crystal & symmetry & experimental value & method & volume [Å³/atom] \\
\hline
Br6CsIn2Y & No. 146 & - & PBEsol & 39 \\
NbSi2 & Cmcm & NbSi2 (P6222): volume = 14.60 Å³/atom (diffraction) & r²SCAN+D3(BJ) & 15 \\